1. In₃AlNSb₃ [P3m1, trigonal], keeping the In₃AlNAs₃ lattice: r2SCAN meta-GGA nearest-neighbor distance averaged over all atoms 2.395 angstrom, avg. NN distance at the Sb site (4 neighbors) 2.577 angstrom
2. Ba2Al2O5 [P4/mmm], at 20 GPa: HSE06 hybrid DFT volumetric change -10.49 %
3. 2H delafossite CuAlO₂, uniaxially strained by +1.6% along [112̄0]: vdW-DF-C09 mean atomic volume 10.1 A^3/atom [lab value: unstrained CuAlO2 (P63/mmc): volume = 9.99 Å³/atom (diffraction)]
4. BeCd₃TeS₃ [Amm2, orthorhombic]: HSE06 hybrid DFT formation enthalpy -0.71 eV/atom
5. YRhC [P4₂/mmc, tetragonal]: PBEsol+DMFT largest long-lived d-shell local moment in the paramagnetic state 0.030 μB, highest instantaneous on-site magnetic moment of the d electrons 1.267 μB, quasiparticle mass enhancement 1/Z 1.069
6. AuAg₂S₂ [I4/mmm, tetragonal]: rev-vdW-DF2 formation enthalpy -0.08 eV/atom
7. Fe₂PdB₂ [P4/mbm, tetragonal]: DFT (PBEsol) lowest optical-branch frequency at the BZ center (negative for an imaginary mode) 34.39 cm^-1
8. CuGe₂O₅ [P1̄, triclinic], keeping the CdGe₂O₅ lattice: revPBE0 net magnetic moment μ 0.12 μB per atom
9. Ru₃CoAgAl₄ [Fmm2, orthorhombic]: SOGGA11 spin polarization P close to the Fermi level -30.54 %, largest local magnetic moment (spin contribution) 1.537 μB
10. HfTiAg [I4mm, tetragonal]: DFT (PBEsol) elastic Debye temperature θD 288.6 K
11. K2In2IBr5 [P1]: DFT (PBEsol) bulk elastic modulus 16 GPa
12. Hf2NbSb [Ama2]: LAK (remark: doubtful: it includes the strain energy of another functional's geometry) formation enthalpy -0.21 eV/atom